DFT results

| Compound | Symmetry | System | Method | Remark | Result | experimental value |
|---|---|---|---|---|---|---|
| Al3SbAs2 | I-4m2 | - | vdW-DF-cx | - | atomic volume 26 Å³/atom | - |
| antiperovskite MgCNi3 | - | (001)-plane biaxial strain: -3%, cell clamped out of plane | MACE-MPA-0 (machine-learned potential) | - | ΔE vs. the undeformed cell 27.44 meV atom⁻¹; average in-plane normal stress (+ tensile, − compressive) -14.20 GPa | - |
| KYS2 | R-3m | - | DFT-PBEsol | without LO-TO splitting | highest Γ-point phonon frequency 269 cm⁻¹ | - |
| ZrWN | P4/nmm | - | LAK | doubtful: it includes the strain energy of another functional's geometry | E_form -0.1 eV/atom | - |
| YB6 | Pm-3m | - | DFT (LDA) | - | N(E) within ~0.2 eV of EF 0.118 states/eV per atom | - |
| BAl2PAs2 | P3m1 | - | DFT-PBEsol | - | B0 88 GPa | - |
| AlB2N2P | P3m1 | - | MACE-MPA-0 (machine-learned potential) | without LO-TO splitting | highest Γ-point phonon frequency 995 cm⁻¹ | - |
| TiMoN2 | P-6m2 | - | DFT (r2SCAN) | - | frequency of the lowest Γ-point optical mode (negative values denote imaginary frequencies) 239.2 cm⁻¹ | - |
| rock-salt NbC | Fm-3m | +1.6% biaxial strain in the (111) plane, other dimensions held | DFT (r2SCAN) | - | N(E) within ~0.2 eV of EF 0.365 states/eV per atom; mean Fermi velocity ⟨vF⟩ 8.185 10⁵ m/s; orientationally averaged unscreened plasma frequency 7.470 eV; Drude ħω_p (ab-plane component) 7.429 eV; bare c-axis plasma frequency ωp,c 7.552 eV; direction-averaged resistivity scaling figure of merit (ρ0λ) 7.310 10⁻¹⁶ Ω m² | - |
| InAlSb2 | P-4m2 | lattice fixed to that of GaAlSb2 | DFT (LDA) | - | calculated band gap Eg 0.7 eV | - |
| zinc-blende InP | F-43m | P = 6 GPa | Vashishta (force field) | - | atomic volume 24 Å³/atom | InP (F-43m) at ambient pressure: volume = 25.27 Å³/atom (diffraction) |
| scheelite-type PbWO4 | I41/a | - | optB88-vdW | - | calculated band gap Eg 3.1 eV | band gap = 4.7 eV (thermoluminescence and photocurrent) |
| Pt2Al3 | P-3m1 | under uniaxial strain of +1% in the [0001] direction | DFT (r2SCAN) | - | calculated band gap Eg 0.0 eV | - |
| rock-salt PbTe | - | P = 3 GPa | DFT-PBEsol | without LO-TO splitting | highest Γ-point phonon frequency 65 cm⁻¹ | PbTe (rock salt, Fm-3m) at ambient pressure: highest zone-centre phonon = 18 cm⁻¹ (5 K, optical spectroscopy) |
| GeSiC2 | P-4m2 | - | DFT-PBEsol | - | elastic stiffness c13 127.4 GPa; elastic stiffness c33 351.1 GPa; elastic stiffness c44 213.2 GPa; Poisson's ratio from the Hill-averaged bulk and shear moduli 0.178; Vickers hardness (empirical model) 25.26 GPa; vL (polycrystal) 9.560 km s⁻¹ | - |
| Cd3SnS4 | P4/mmm | - | DFT-PBEsol | - | E_form -0.5 eV/atom | - |
| zinc-blende ZnSe | F-43m | under uniaxial strain of +1% in the [111] direction | DFT-PBEsol | - | unit-cell edge length a 5.640 Å; D_calc 5.346 g/cm^3; mean nearest-neighbour distance 2.440 Å; shortest Se–neighbor distance in the first coordination shell 2.440 Å; longest center-to-vertex distance in the Se coordination polyhedron 2.448 Å; average lateral strain -0.247 % | unstrained ZnSe (zinc blende, F-43m): a = 5.667 Å (300 K); unstrained ZnSe (zincblende, F-43m): density = 5.27 g/cm³ |
| SrAlGeH | P3m1 | - | PBEsol on HSE06 bands+SOC | - | spherically averaged electron mobility μn (300 K) 180.0 cm²/Vs; basal-plane component of the electron mobility tensor at room temperature 242.8 cm²/Vs; μe along c at room temperature 54.38 cm²/Vs; Tr(μh)/3 at room temperature 229.9 cm²/Vs; in-plane (ab) hole mobility at room temperature 264.6 cm²/Vs; hole mobility along the c axis at room temperature 160.6 cm²/Vs | - |
| Mg3NF3 | Pm-3m | (111)-plane biaxial strain: +2.4%, cell clamped out of plane | DFT-PBEsol | - | calculated direct band gap 3.321 eV | - |
| Hf | Fm-3m | - | optB86b-vdW | - | calculated band gap Eg 0.0 eV | Hf (P63/mmc): band gap = 0 eV (a metal, no gap) |
| wurtzite BP | - | P = 2 GPa | PBE+D3(BJ) | - | hole eff. mass (directional harmonic avg.) 0.368 m₀ | - |
| nickeline (NiAs) | P63/mmc | at 5 GPa | PET-MAD-S 1.6 (machine-learned potential) | without LO-TO splitting | highest Γ-point phonon frequency 317 cm⁻¹ | - |
| RuWMo2 | Fm-3m | lattice fixed to that of TaWMo2 | DFT-PBE | - | N(E) within ~0.2 eV of EF 1.412 states/eV per atom; mean Fermi velocity ⟨vF⟩ 3.528 10⁵ m/s | - |
| RbAg3Br4 | Pm-3m | - | DFT-PBEsol | - | calculated band gap Eg 0.7 eV | - |
| TiGa3 | P4/mmm | - | DFT-PBE | - | N(E) within ~0.2 eV of EF 0.673 states/eV per atom; mean Fermi velocity ⟨vF⟩ 4.454 10⁵ m/s | - |
| wurtzite ZnS | P63mc | +3% biaxial strain in the (0001) plane | WC | - | effective mass of electrons 0.16 m₀ | unstrained ZnS (P63mc): electron mass = 0.28 m_e (experimental value quoted from Madelung's 1992 compilation) |
| B1 CaSe | - | P = 4 GPa | PBEsol+D3 | - | hole eff. mass (directional harmonic avg.) 0.350 m₀ | - |
| Y2InN3 | P-3m1 | lattice fixed to that of Sc2InN3 | optB88-vdW | - | hole eff. mass (directional harmonic avg.) 0.418 m₀ | - |
| CaZn2P2 | P-3m1 | - | revTPSS | - | hole eff. mass (directional harmonic avg.) 0.227 m₀ | - |
| TaV | Pm-3m | - | optB88-vdW | doubtful: it includes the strain energy of another functional's geometry | ΔE_mix vs. Im-3m V and Im-3m Ta 18.72 meV atom⁻¹ | - |
| Ca4Te3S | Pm-3m | - | SCAN | - | effective mass of electrons 0.37 m₀ | - |
| PtPb | P63/mmc | - | DFT-PBE | - | atomic volume 23 Å³/atom | volume = 21.49 Å³/atom (diffraction) |